Computed values

Calculations on Ti2PdSi2 in P4/mbm with HISS yield a density of states within about 0.4 eV of the Fermi energy of 0.339 states/eV per atom.

With HSE03, we obtain for ε-Au3In a density of states within about 0.4 eV of the Fermi energy of 0.285 states/eV per atom.

With DFT (LDA), we obtain for Al substituting for Ni in Ni3C in R-3c (4.17% Al) a density of states within about 0.4 eV of the Fermi energy of 0.571 states/eV per atom.

Calculations on CsFe2Se3 in Cmcm with DFT-HSE06 yield a density of states within about 0.4 eV of the Fermi energy of 0.296 states/eV per atom, a spin polarisation of the electronic states near the Fermi level of 80.32 % and a maximum site-projected spin moment of 2.574 μB. Measurements on it find an ordered moment of 1.77 μB (for Fe, 3 K, neutron powder diffraction).

With DFT-r2SCAN, we obtain for a Cl atom occupying an O lattice site (Cl_O) in infinite-layer CaCuO2 (1 out of 16) a density of states within about 0.4 eV of the Fermi energy of 0.162 states/eV per atom.

With DFT-PBEsol, we obtain for a Si atom occupying an Ag lattice site (Si_Ag) in Ti2Ag in I4/mmm (1 out of 9) a density of states within about 0.4 eV of the Fermi energy of 0.886 states/eV per atom.

Calculations on a Mn atom occupying a Ru lattice site (Mn_Ru) in ScHfRuNi in F-43m (1 out of 8) with r²SCAN+rVV10 yield a density of states within about 0.4 eV of the Fermi energy of 0.609 states/eV per atom.

With DFT (LDA), we obtain for Co2AgCu4 in R3m a density of states within about 0.4 eV of the Fermi energy of 0.774 states/eV per atom, a spin polarisation of the electronic states near the Fermi level of -54.26 % and a maximum site-projected spin moment of 1.469 μB.

With HISS, we obtain for a neutral Mo vacancy (V_Mo) (site 1 of 2) in W3Mo4 in I4/mmm (35-atom supercell) a density of states within about 0.4 eV of the Fermi energy of 0.398 states/eV per atom.

Calculations on P substituting for Se (2-fold site) in Ag2TeSe4 in Pbam (1 in 16) with DFT-PBEsol yield a density of states within about 0.4 eV of the Fermi energy of 0.405 states/eV per atom.

Calculations on a neutral Ta vacancy (Vac_Ta) (14-fold site) in Ta4V3 in P6/mmm (28-atom supercell) with rev-vdW-DF2 yield a density of states within about 0.4 eV of the Fermi energy of 1.117 states/eV per atom.

Calculations on Sr4RuMnO8 in Cmmm with DFT-r2SCAN (remark: not the ground state; doubtful) yield a density of states within about 0.4 eV of the Fermi energy of 0.195 states/eV per atom and a spin polarisation of the electronic states near the Fermi level of -43.55 %.

With optB88-vdW, we obtain for a Ga atom occupying an Al lattice site (Ga_Al) (site 4 of 4) in WMoCuAl9 in P312 (1 out of 27) a density of states within about 0.4 eV of the Fermi energy of 0.471 states/eV per atom.

With DFT-HSE06, we obtain for MgCdHg2Te4 in P4mm a density of states within about 0.4 eV of the Fermi energy of 0.374 states/eV per atom.

Calculations on a neutral Fe-on-Mn antisite (Fe_Mn) in MnFeSi2 in P4/mmm (32-atom supercell) with DFT-HSE06 (remark: doubtful: a missing or small moment may come from starting with too little spin, or none) yield a density of states within about 0.4 eV of the Fermi energy of 0.421 states/eV per atom.

Calculations on a Zn atom occupying a Ga lattice site (Zn_Ga) in Nb2GaN in P63/mmc (x_Zn = 12.5%) with DFT-r2SCAN (remark: doubtful: it relaxed to a cell whose proportions differ from the given one's by over 8%) yield a density of states within about 0.4 eV of the Fermi energy of 0.312 states/eV per atom.

Calculations on Sb substituting for Mo (site 2 of 2) in TiMo2S6 in Cm (1 in 6) with rVV10 yield a density of states within about 0.4 eV of the Fermi energy of 0.393 states/eV per atom.

With AM05, we obtain for Nb2Au in P4/nmm a density of states within about 0.4 eV of the Fermi energy of 0.829 states/eV per atom.

Calculations on La8RhGe5 in I-4 with TM yield a density of states within about 0.4 eV of the Fermi energy of 0.637 states/eV per atom.

Calculations on Sc6IrAg5 in C2/m with HISS yield a density of states within about 0.4 eV of the Fermi energy of 0.509 states/eV per atom.

With v2-sregTM, we obtain for Ag3Cu2Al3 in P3m1 a density of states within about 0.4 eV of the Fermi energy of 0.307 states/eV per atom.

Calculations on a neutral Ta-on-Zr antisite in ZrTaSeTe3 in P3m1 (24-atom cell) with rVV10 yield a density of states within about 0.4 eV of the Fermi energy of 0.532 states/eV per atom.

Calculations on an As atom occupying a Se lattice site (As_Se) (site 9 of 10) in TaTi2Sn2Se10 in P3m1 (1 out of 30) with TM yield a density of states within about 0.4 eV of the Fermi energy of 0.373 states/eV per atom.

With DFT-HSE06, we obtain for a neutral P-on-Se antisite (P_Se) in La3PSe2 in Immm (30-atom supercell) a density of states within about 0.4 eV of the Fermi energy of 0.348 states/eV per atom.